Computed values

1. Y0.5La0.5OF (P4/nmm), random alloy: DFT-r2SCAN volume 14.8 Å³ per atom
2. IrCoCa$_{2}$ (R3m): r2SCAN+rVV10 volume 26.5 Å³ per atom
3. γ-WO$_{3}$: DFT-r2SCAN volume 13.4 Å³ per atom [measured: volume = 13.22 Å³/atom (diffraction)]
4. SbTeBr (P3m1): r2SCAN+rVV10 volume 33.1 Å³ per atom